Zn₄B₆O₁₃ [I4̄3m] by HSE06 => volume 9.1 Å³ per atom [observed: volume 9.08 Å³/atom (300 K, diffraction)]
Ti₂Mo₂C₃ [C2/m] by r2SCAN => volume 11.3 Å³ per atom
Pd₅Se₈ [F4̄3m] by r2SCAN => volume 22.2 Å³ per atom
AgCu₂PO₄ [P1̄] by r2SCAN+rVV10 => volume 11.8 Å³ per atom
Nb5Mn4Pd [C2] by r2SCAN => volume 15.9 Å³ per atom
Nb₃CrMn₂AlSi₂ [Amm2] by r2SCAN => volume 15.1 Å³ per atom
SiN₂O₇ [P1̄] by r2SCAN+rVV10 => volume 12.9 Å³ per atom
PdPt9 [P4/m] by r2SCAN => volume 15.2 Å³ per atom
Sr₂ZnI₆ [Pc] by r2SCAN => volume 41.3 Å³ per atom
BaLaGaReO₆ [P4̄3m] by HSE06 => volume 12.5 Å³ per atom
Ba4Sr2Sn3Tc3O18 [P4/mbm] by HSE06 => volume 13.2 Å³ per atom
Ba₂ReO₄ [I4/mmm] by HSE06 => volume 15.5 Å³ per atom
CoSn2O6 [P21] by r2SCAN+U+rVV10 => volume 11.6 Å³ per atom
Mn₂Co₄GeAs [P4/mmm] by r2SCAN => volume 11.6 Å³ per atom
MgFe₇V₄O₁₆ [P2/m] by r2SCAN => volume 10.5 Å³ per atom
Al₂MoO₆ [R3] by r2SCAN => volume 10.3 Å³ per atom